A neutral S vacancy in a sheet of GeS (32-atom cell, Ge-rich) was studied in PBEsol, where its E_form equals 1.75 eV.
Within PBEsol+DMFT, NbCoP (space group P-62m) is found to have a maximum long-time d-shell magnetic moment in the paramagnetic phase of 0.138 μB, a largest instantaneous d-electron local moment of 1.726 μB and a mass enhancement m*/m of 1.237.
W2Zr13Hf3P18 (space group P1) (intermediate pair configuration) was studied in vdW-DF3-opt2, where its mean density of states in a window of roughly ±0.4 eV centred on EF equals 0.486 states/eV per atom.
Within HSE06, a Pt-for-Zn substitution in wurtzite-derived Zn2PN3 (substitution level 1/12) is found to have a calculated largest Eg near the Fermi energy of 1.881 eV and a calculated HOMO-LUMO energy gap ΔEHL of 1.881 eV. Experimentally, undoped Zn2PN3 (Cmc21) has a band gap of 3.7 eV (powder, diffuse reflectance).
Within EAM (force field), AuPd8Fe2 (001) (space group C2/m) (d_slab = 11.8 Å) is found to have a γ_surf of 1.85 J/m^2.
A neutral missing vanadium atom in RuMoVTa (space group P4mm) (32 atoms per supercell) was studied in TASK, where its mean density of states in a window of roughly ±0.4 eV centred on EF equals 0.556 states/eV per atom.
Within PBEsol, the (010) surface of Sc5Bi (space group Cmmm) (13.9 Å film) is found to have a γ_surf of 1.51 J/m^2.
Al2CaTe4 (100) (space group P4/nbm) (d_slab = 12.0 Å) was studied in HSE03, where its ionization potential (IP) equals 6.02 eV.
La2OS2 (010) (space group Cmc21) (d_slab = 22.9 Å) was studied in r2SCAN, where its ionization potential (IP) equals 4.87 eV.
GaVO3 (010) (space group Cmcm) (d_slab = 12.1 Å) was studied in HSE06 (remark: not the ground state), where its max. atomic spin moment ms equals 1.720 μB.
Within r2SCAN, a Ge-for-Sb substitution (next to 3 Ag) in AuAgBa2Sb2 (space group P-6m2) (substitution level 1/8) is found to have a cell parameter a of 4.778 Å, a length of lattice vector c of 9.487 Å, a mean dopant-site bond length (CN = 3) of 2.611 Å and a relative change in volume per atom of -0.948 %.
Within PBEsol, a thin (10-11)-oriented layer of In2Ti3 (film thickness ~8 Å, {411}-oriented with respect to the parent cubic axes) is found to have a magnetization M of 0.25 Bohr magnetons per atom.
Within mTASK, AlSCl (space group P3m1) is found to have a calculated energy gap of 5.73 eV.
Within PBEsol, a Ga-for-Si substitution (12-fold site) in Ti10Si7 (space group P-31m) (substitution level 1/14) is found to have a mean density of states in a window of roughly ±0.4 eV centred on EF of 0.763 states/eV per atom.
Within HSE12s, the (0001) surface of Sc4Ir2Rh (space group R-3m) (21.9 Å film) is found to have a mean density of states in a window of roughly ±0.2 eV centred on EF of 0.554 states/eV per atom.
PtSn4S8Se2 (space group P3m1) was studied in DD-RSH-CAM, where its calculated largest Eg near the Fermi energy equals 1.072 eV and its calculated HOMO-LUMO energy gap ΔEHL equals 1.072 eV.
Within r2SCAN, SnAu2In2 (space group P-3m1) is found to have a mean density of states in a window of roughly ±0.4 eV centred on EF of 0.411 states/eV per atom.
The (100) surface of RbCaF3 (space group P4/mbm) (12.5 Å film) was studied in HSE06, where its conduction band minimum below the vacuum level equals 1.21 eV.
An As-for-Ge substitution (next to 2 Ge, 2 Ni and 4 Pd) in NiPd3Ge4 (space group Pm) (substitution level 1/16) was studied in r2SCAN, where its substitution energy E_sub equals 0.23 eV.
Within PBEsol, a neutral missing Bi atom in BiYO2F2 (space group P-4m2) (24 atoms per supercell) is found to have a total spin moment per cell of 1 μB and a max. atomic spin moment ms of 0.077 μB.
AgAu2Mn (100) (space group I-4m2) (d_slab = 4.0 Å) was studied in HSEsol, where its calculated energy gap equals 0.00 eV.
Within r2SCAN, a thin (001)-oriented layer of SnNi5As2 (ca. 11 Å thick, in the ordered crystal's own setting, outermost As sites occupied by P) is found to have a vacuum work function of 5.26 eV.
Within r2SCAN+D3(BJ), a neutral missing Pt atom (next to 8 Pt, 2 V and 2 Zr) in Pt6VZr (space group P4/mmm) (32 atoms per supercell) is found to have a mean density of states in a window of roughly ±0.4 eV centred on EF of 0.570 states/eV per atom, a spin polarization P close to the Fermi level of 47.44 %, a total spin moment per cell of 6.359 μB and a max. atomic spin moment ms of 1.831 μB.
Within r2SCAN+SOC, Ir6MoV (space group P-6m2) is found to have a mean density of states in a window of roughly ±0.4 eV centred on EF of 0.535 states/eV per atom.
Nb substituting for W in WSi4C5 (space group R3m) (1 in 4) was studied in HSE06 (remark: doubtful: it includes the strain energy of another functional's geometry), where its substitution energy E_sub equals -1.26 eV.
Ba3CaSr4Cd8 (space group R3m) was studied in PBEsol, where its elastic modulus C33 equals 11.85 GPa, its elastic modulus C44 equals 8.12 GPa, its frequency of the highest optical mode at Γ in the computed cell equals 145.5 1/cm, its energy of mixing ΔE_mix (reference states: BaSrCd2 and CaSrCd2, both in space group R3m) equals 3.278 meV atom⁻¹, its ν_VRH equals 0.249 and its polycrystalline longitudinal sound velocity equals 2.480 km/s.
LaSr2Te3 (11-20) (space group P-3m1) (d_slab = 9.2 Å) was studied in HSE06, where its calculated energy gap equals 0.00 eV.
Ru3WSi2 (space group P4/mmm) was studied in SCAN, where its mean density of states in a window of roughly ±0.4 eV centred on EF equals 0.389 states/eV per atom.
Within N12, a Cs-for-Ba substitution in Sn2IrRhBa (space group I-4m2) (substitution level 1/5) is found to have a mean density of states in a window of roughly ±0.4 eV centred on EF of 0.441 states/eV per atom.
CaSnN2 (space group R-3m) was studied in r2SCAN, where its cell parameter a equals 3.314 Å, its length of lattice vector c equals 16.57 Å, its density equals 5.902 g cm⁻³, its average nearest-neighbor distance equals 2.312 Å and its shortest interatomic distance equals 2.259 Å.
An Ir-for-Ru substitution in ZnRu2O6 (space group P42/mnm) (substitution level 1/8) was studied in vdW-DF2 (remark: doubtful: it includes the strain energy of another functional's geometry), where its substitution energy E_sub equals 0.95 eV.
The (100) surface of TaWAu (space group P4/nmm) (4.9 Å film) was studied in SCAN+rVV10, where its vacuum work function equals 4.27 eV.